formula, space group, case, experiment, functional, remark, result
LuVWO6, "Pna2_1, No. 33", temperature: 300, -, r²SCAN+U, without scattering by spins, largest principal value of the r2SCAN+U BTE lattice thermal conductivity tensor at 300 K 7.65 W/m-K; r2SCAN+U BTE mean phonon thermal conductivity at 300 K neglecting phonon-isotope scattering 6.57 W/m-K; lattice thermal conductivity along the a axis at 300 K from the Boltzmann transport equation with r2SCAN+U 5.26 W/m-K; r2SCAN+U phonon thermal conductivity in the b direction at 300 K from the Boltzmann transport equation 6.63 W/m-K; r²SCAN+U Boltzmann transport lattice thermal conductivity κ_lat along [001] at 300 K 7.65 W/m-K
Pt2ThS4, I41/a, -, -, r²SCAN, -, heat of formation -1.2 eV per atom
ZnGaPS, "R3m, No. 160", -, -, r²SCAN, -, ρ 4.12 g/cm³; E_compound − E_competing phases 25 meV/atom; E_coh 3.39 eV per atom
Ca7Cr4O16(PO4)2, "P1, No. 1", -, -, r²SCAN+U, -, net magnetic moment μ 0.0 μB/atom
Cs2NaAs3O9, "R3, No. 146", -, -, r²SCAN, -, modulus of rigidity 10 GPa; modulus of elasticity 27 GPa
Bi3AsSe2, "C2/c, No. 15", -, -, r²SCAN+rVV10, -, V/N 27 A^3/atom
BaSnSeS2, "Pnma, No. 62", -, -, a fit to the RPA's screening (on r²SCAN's bands), -, inverse screening length μ 1.27 Å⁻¹
TaV2Se6, "P-31m, No. 162", -, -, r²SCAN+rVV10, -, V/N 22 A^3/atom
CuAuAl2Te4, I-4, temperature: 300, -, r²SCAN, -, "r2SCAN Boltzmann-transport lattice thermal conductivity κl along the best-conducting direction at 300 K 1.35 W/m-K; direction-averaged phonon thermal conductivity of the isotopically pure crystal at 300 K from the Boltzmann transport equation with r2SCAN 1.24 W/m-K; four-phonon scattering fraction for heat-carrying modes at 300 K from the Boltzmann transport equation with r2SCAN 28.1 %; mean free path above which phonons carry half of the heat at 300 K (Boltzmann transport, r²SCAN) 31.5 nm; κph,a (300 K, r2SCAN BTE) 1.35 W/m-K; phonon thermal conductivity along b at 300 K from r²SCAN Boltzmann transport calculations 1.35 W/m-K"
SiTeS, "I2_12_12_1, No. 24", -, -, r²SCAN+rVV10, -, modulus of rigidity 18 GPa; modulus of elasticity 44 GPa
rocksalt calcium polonide, -, -, density = 6.04 g/cm³ (halite type), r²SCAN+rVV10, -, ρ 6.02 g/cm³; E_compound − E_competing phases -429 meV/atom; E_coh 3.96 eV per atom
Au3TaTe4, "P-43m, No. 215", "temperature: 900, carriers: electrons, doping: 19", -, strained cells' stresses (r²SCAN+rVV10), -, longitudinal modulus M passed to AMSET 56 GPa
lithium gallium oxide, "I-42d, No. 122", temperature: 300, "LiGaO2 (Pna21): thermal conductivity = 17 W/(m K) (single crystal, 295 K, 3-omega)", "Boltzmann equation in PET-MAD, on a structure that the potential relaxed and DFT didn't", -, "MLIP-BTE ⟨κ_lat⟩ at 300 K 21.42 W/m-K; κL along the highest-κL direction (BTE, MLIP, 300 K) 26.64 W/m-K; lattice thermal conductivity along the least conductive direction at 300 K (BTE, machine-learned potential) 18.81 W/m-K; MLIP-based Boltzmann-transport lattice thermal conductivity anisotropy (highest/lowest direction) at 300 K 1.42; isotopically pure mean κL at 300 K (MLIP, BTE) 21.94 W/m-K; MLIP-BTE average phonon linewidth normalized by frequency at 300 K 0.87 %"
Ba2HfO4, "I4/mmm, No. 139", -, -, r²SCAN, -, net magnetic moment μ 0.0 μB/atom
lanthanum vanadate, "I4_1/amd, No. 141", temperature: 300, -, "Boltzmann equation in PET-MAD, on a structure that the potential relaxed and DFT didn't", -, "MLIP-BTE ⟨κ_lat⟩ at 300 K 6.55 W/m-K; κL along the highest-κL direction (BTE, MLIP, 300 K) 8.82 W/m-K; lattice thermal conductivity along the least conductive direction at 300 K (BTE, machine-learned potential) 5.41 W/m-K; MLIP-based Boltzmann-transport lattice thermal conductivity anisotropy (highest/lowest direction) at 300 K 1.63; isotopically pure mean κL at 300 K (MLIP, BTE) 6.56 W/m-K; MLIP-BTE average phonon linewidth normalized by frequency at 300 K 2.06 %"
GaGe2SbTe6, P312, -, -, "AMSET without the carriers' screening of phonons (r²SCAN's bands fitted to HSE06's, with spin-orbit coupling)", -, "1/τ_POP (holes, pure crystal, 600 K) 138.5 per ps; fraction of hole scattering due to polar phonons in the pure crystal at 600 K 79 %; AMSET-predicted p-type electrical conductivity at a carrier density of 10¹⁹ cm⁻³ and T = 600 K 37 S/cm"
AgNiCoO4, "Pna2_1, No. 33", -, -, HSEsol, -, calculated band gap Eg 2.2 eV
Sr2Te7O16, "P3, No. 143", -, -, HSE, -, V/N 19 A^3/atom
HfB2O5, "I4_1/amd, No. 141", -, -, HSE, -, calculated band gap Eg 6.6 eV
ScOBr, Pnma, -, -, r²SCAN+rVV10, -, calculated smallest direct gap 3.56 eV
LiVO3, P21/c, -, -, r²SCAN, -, modulus of rigidity 23 GPa; modulus of elasticity 59 GPa
Cu2ZnSnSeS3, "P1, No. 1", -, -, Boltzmann equation in the hybrid HSE06, -, "relative weight of the Wigner coherence term in κ_lat at 300 K (BTE with the HSE06 hybrid functional) 1.63 %; ratio of largest to smallest principal lattice thermal conductivity at 300 K from the phonon Boltzmann equation at the HSE06 level 1.16; lattice contribution to the thermal conductivity at 300 K, minimized over direction (Boltzmann equation, HSE06 hybrid functional) 6.58 W/m-K; average phonon broadening relative to mode frequency at 300 K from the BTE with the HSE06 hybrid functional 2.85 %; HSE06 lattice thermal conductivity κ_lat at 300 K, averaged over x, y and z 7.1 W/m-K"
AgP3Se6, C2, -, -, r²SCAN+rVV10, -, ρ 4.69 g/cm³; E_compound − E_competing phases 14 meV/atom; E_coh 3.08 eV per atom
ordered Cs1.5Rb0.5Te1.5S1.5, "P1, No. 1", -, -, r²SCAN+rVV10, -, heat of formation -1.0 eV per atom
LaPt2Si2, I4/mmm, (103) surface, -, r²SCAN, -, work function Φ 3.8 eV
beta-TaON, P21/c, wavelength: 193, -, HSE06 with independent particles, -, optical absorption coefficient at 193 nm (HSE06 bands) 71.01 per μm; HSE06 high-frequency dielectric constant in the independent-particle approximation 6.65; constringence from HSE06 hybrid-functional bands 18.4
HfTaGe2As2, "P4mm, No. 99", -, -, GGA-PBEsol, -, compression modulus 142 GPa
Ti2VSn, P42/mmc, -, -, DFT-LDA, -, net magnetic moment μ 0.0 μB/atom
Ca2FeMo3O12, "I4_1/a, No. 88", -, -, r²SCAN+U, -, calculated band gap Eg 2.3 eV
BaLaScZrO6, "P2_1/m, No. 11", -, -, DFT-LDA, -, ρ 6.27 g/cm³; E_compound − E_competing phases 35 meV/atom
Cu3Si, Pmmn, -, -, r²SCAN, -, V/N 12 A^3/atom
BaPbV2O7, Pc, -, -, r²SCAN, -, high-frequency dielectric constant ε∞ (r2SCAN) 4.06